DFT results

Within DFT-r2SCAN, orthorhombic EuAgBi in Pnma, no. 62 is found to have a volume per atom of 28 Å3/atom. Experiment gives EuAgBi (P63/mmc) a volume of 27.94 Å³/atom (diffraction).

orthorhombic AgBiSBr2 in Cmcm, no. 63 was studied in DFT-r2SCAN, where its volume per atom equals 27 Å3/atom.

Within HSE06+D3, pyrargyrite silver orthothioantimonite is found to have a volume per atom of 21 Å3/atom. Measurements on it find a volume of 21.91 Å³/atom (diffraction).

orthorhombic ScSn2F7 in Cmcm, no. 63 was studied in r2SCAN+rVV10, where its volume per atom equals 18 Å3/atom.

trigonal CaSiO(OH)3Cl in P3, no. 143 was studied in r2SCAN+rVV10, where its volume per atom equals 11 Å3/atom.

monoclinic europium(II) orthosilicate in P2_1, no. 4 was studied in DFT-PBE, where its volume per atom equals 15 Å3/atom. In the lab, Eu2SiO4 (Pnma) shows a volume of 14.10 Å³/atom (diffraction).

tetragonal FeRh2O6 in P4_2/mnm, no. 136 was studied in r2SCAN+U, where its volume per atom equals 10 Å3/atom.

Within DFT-r2SCAN, tetragonal Cs2InGaTe4 in I-42m, no. 121 is found to have a volume per atom of 39 Å3/atom.